Simulation summary

VW2ReB4 [Pmm2] was studied in r²SCAN, where its modulus of elasticity in shear equals 200 GPa and its Young's modulus E equals 504 GPa. LiSi [I41/a] was studied in PBEsol, where its volume equals 15.3 Å3/atom. Experiment gives LiSi (I41/a) a volume of 15.70 Å³/atom (293 K, diffraction). AcCl2O2Y [Pmc21] was studied in r²SCAN, where its density equals 5.93 g/cm^3 and its energy of cohesion equals 6.09 eV per atom. LuPaRh2 [P21/m] was studied in r²SCAN, where its density equals 12.34 g/cm^3, its decomposition energy (negative if stable) equals -39 meV atom⁻¹, its energy of cohesion equals 6.34 eV per atom and its Fermi-level density of states equals 0.67 per eV per atom. Br3TlV [P63/mmc] was studied in r2SCAN+rVV10, where its density equals 5.88 g/cm^3, its decomposition energy (negative if stable) equals 9 meV atom⁻¹ and its energy of cohesion equals 3.49 eV per atom. AcBa2BiO6 [P21/c] was studied in HSE06, where its calculated band gap E_g equals 3.41 eV. FeNaS2 [I-42d] was studied in r²SCAN, where its calculated E_g^dir equals 1.29 eV. Within PBE, Ge2RuTb2 [C2/m] (remark: 4f moments left out) is found to have a net spin moment of 0.00 μ_B/atom.